Computed values

trigonal Ga2Zn2O5 in P-3m1, No. 164 was studied in rev-vdW-DF2, where its ρ_calc equals 6.144 g/cm^3, its mean distance to the closest neighbouring atom equals 2.033 angstrom, its lattice constant a equals 3.024 angstrom, its c-axis lattice parameter equals 11.95 angstrom and its ⟨d⟩ from the Ga site to its 3 NNs equals 1.893 angstrom.
Within r2SCAN meta-GGA, Ca3VN3 in Cmcm is found to have a ρ_calc of 3.175 g/cm^3, a mean distance to the closest neighbouring atom of 2.079 angstrom, a lattice constant a of 8.510 angstrom, a lattice parameter b of 10.35 angstrom, a c-axis lattice parameter of 5.064 angstrom and a ⟨d⟩ from the Ca site to its 5 NNs of 2.559 angstrom. When Ca3VN3 (Cmcm) is measured, a = 8.536, b = 10.377, c = 5.064 Å (diffraction, on the paper's own axes).
orthorhombic Ti5Ga in Cmmm, No. 65 was studied in r2SCAN meta-GGA, where its ρ_calc equals 5.167 g/cm^3, its mean distance to the closest neighbouring atom equals 2.842 angstrom, its lattice constant a equals 4.029 angstrom, its lattice parameter b equals 12.30 angstrom, its c-axis lattice parameter equals 4.010 angstrom and its ⟨d⟩ from the Ga site to its 12 NNs equals 2.852 angstrom.
Within DFT (PBEsol), orthorhombic CeNiAl2 in Cmcm, No. 63 is found to have a ρ_calc of 5.847 g/cm^3, a mean distance to the closest neighbouring atom of 2.522 angstrom, a lattice constant a of 4.056 angstrom, a lattice parameter b of 10.38 angstrom, a c-axis lattice parameter of 6.823 angstrom and a ⟨d⟩ from the Ce site to its 13 NNs of 3.170 angstrom.